1. orthorhombic RuCoNiSi6 [No. 44], at 16 GPa: DFT (PBEsol) computed band gap Eg 0.00 eV
2. CaF2 [Fm-3m]: DFT (PBE) average volume per atom 13.9 Å3/atom [measured: volume = 13.50 Å³/atom (100 K, diffraction)]
3. 4H-tin(IV) sulfide, +1.6% (0001) biaxial strain, out-of-plane dimension fixed: LDA (VWN) computed minimum vertical band gap 1.179 eV [measured: unstrained SnS2 (P-3m1): smallest direct gap = 2.88 eV (optical measurement)]
4. hexagonal Sc5GaN6 [No. 187]: DFT (PBEsol) bulk modulus B0 171 GPa
5. HfTa3O8 [R-3]: DFT (PBEsol) lattice constant a 7.275 Å, cell length c 8.475 Å, crystal density 10.89 g/cc, mean NN distance 2.039 Å, min. Ta–1NN distance 2.018 Å, longest Ta–neighbour distance in the first coordination sphere 2.100 Å
6. cubic Ag8S [No. 216]: MACE-MPA-0 (machine-learned potential) relative total energy (Immm phase taken as zero) 87.37 meV per atom
7. 3C-carborundum [No. 216], +1% equibiaxial strain in (111): GFN1-xTB (tight binding) minimum optical phonon frequency ω_min at the Γ point (imaginary modes negative) 664.5 1/cm
8. cubic tantalum metal (Ta) [No. 225]: DFT (PBE) (remark: doubtful: it includes the strain energy of another functional's geometry) relative total energy (P42/mnm phase taken as zero) 245.6 meV per atom
9. rhombohedral PbCdSeTe [No. 160], uniaxially strained by -0.8% along [0001]: PET-OMat-S (machine-learned potential) (remark: without LO-TO splitting) maximum zone-center phonon frequency (no LO-TO splitting) 129 1/cm
10. trigonal GaAl2N3 [No. 156], P3m1 site ordering, fraction of unlike pairs = 17%: PBEsol+D3 (remark: doubtful: it includes the strain energy of another functional's geometry) formation enthalpy -1.18 eV atom⁻¹
11. orthorhombic sodium lanthanum titanate (NaLaTi2O6) [No. 25], at 10 GPa: DFT (LDA) average volume per atom 10.8 Å3/atom
12. monoclinic Ba4Cu2O3S3 [No. 8]: MACE-MPA-0 (machine-learned potential) (remark: without LO-TO splitting) maximum zone-center phonon frequency (no LO-TO splitting) 467 1/cm
13. rhombohedral SrAsFeSnO6 [No. 146]: PET-OMat-S (machine-learned potential) (remark: without LO-TO splitting) maximum zone-center phonon frequency (no LO-TO splitting) 713 1/cm
14. wurtzite zinc(II) selenide [No. 186]: rSCAN computed minimum vertical band gap 1.931 eV [measured: band gap = 2.8 eV (wurtzite, 300 K, direct)]
15. LaY [P-6m2], at 4 GPa: PET-MAD-S 1.6 (machine-learned potential) (remark: without LO-TO splitting) maximum zone-center phonon frequency (no LO-TO splitting) 113 1/cm
16. trigonal SnSi5C6 [No. 157]: GFN1-xTB (tight binding) elastic stiffness coefficient c13 81.09 GPa, elastic stiffness coefficient c33 434.6 GPa, elastic stiffness coefficient c44 94.25 GPa, VRH Poisson's ratio 0.246, empirically predicted hardness HV 17.83 GPa, longitudinal acoustic velocity (polycrystalline average) 9.405 km s⁻¹